* orthorhombic W$_{3}$MoGeSi$_{7}$ (space group Amm2): revTPSS (remark: doubtful: it includes the strain energy of another functional's geometry) formation energy per atom -0.48 eV per atom
* beta-cristobalite SiO$_{2}$ (space group I$\bar{4}$2d), +1% biaxial strain in the (001) plane, other dimensions held: GW (G₀W₀@PBE) theoretical bandgap 8.78 eV [experimental value: unstrained SiO2 (phase not stated): band gap = 9.0 eV (300 K)]
* hexagonal close-packed Ni, +0.8% uniaxial strain along [1-100]: MACE-MPA-0 (machine-learned potential) energy relative to the unstrained structure 0.506 meV atom⁻¹, uniaxial stress σ (positive in tension) 1.859 GPa
* orthorhombic MgZn$_{2}$Te$_{3}$ (space group Imm2), +2% biaxial strain in the (001) plane: PBEsol m$_{h}$* (harmonic average over directions) 0.243 m0, energy relative to the unstrained structure 3.757 meV atom⁻¹, average in-plane normal stress (+ tensile, − compressive) 0.995 GPa
* rhombohedral MgSnN$_{2}$ (space group R3m), on the lattice of MgGeN2: PBEsol mean NN distance 1.951 Å, average distance from the Sn site to the atoms in its nearest-neighbour shell 1.934 Å
* rhombohedral Bi$_{2}$Te$_{3}$ (space group R$\bar{3}$m): PBE+D3(BJ) volume 33.5 Å³/atom [experimental value: volume = 33.95 Å³/atom (diffraction)]
* ordered MoSe$_{0.5}$S$_{1.5}$, two-dimensional structure, +1.2% uniaxial strain along a shortest lattice vector: PBE (remark: doubtful) IP 5.55 eV
* trigonal MgCdZnS$_{3}$ (space group P3m1): MACE-MPA-0 (machine-learned potential) bulk modulus 57 GPa
* monoclinic ZnGeN$_{2}$ (space group P2$_{1}$/c): HSE06@PBE theoretical smallest valence-to-conduction band gap at the same k-point 3.013 eV [experimental value: ZnGeN2 (Pna21): band gap = 3.4 eV (direct)]
* rhombohedral ordered Sn$_{0.3}$Si$_{0.2}$Ge$_{0.5}$ (space group R3m), +1.6% uniaxial strain along [0001]: PBE volume 27.0 Å³/atom
* orthorhombic Pb$_{2}$ZrTiO$_{6}$ (space group Imm2), +1.5% shear strain between [001] and [010]: PBE conduction-band effective mass 0.96 m0
* ZnReS4 (space group P2/m), at 3 GPa: PBEsol lattice constant a 4.673 Å, b-axis length 3.627 Å, c-axis lattice parameter 5.717 Å, mass per unit volume 6.509 g/cm³, mean NN distance 2.268 Å, shortest Re–X distance (X in the first shell) 2.315 Å
* trigonal Ge$_{2}$SbAsS$_{5}$ (space group P3m1): GLLB-SC m$_{h}$* (harmonic average over directions) 0.987 m0
* HfTiO4 (space group P21/c), -1% uniaxial strain along [100]: PET-MAD-S 1.6 (machine-learned potential) volume 11.4 Å³/atom
* trigonal NbSeTe (space group P3m1): PBE+D3(BJ) volume 22.7 Å³/atom
* Sn2Ge2SSe3 (space group Pm), at 4.5 GPa: rev-vdW-DF2 volume 22.4 Å³/atom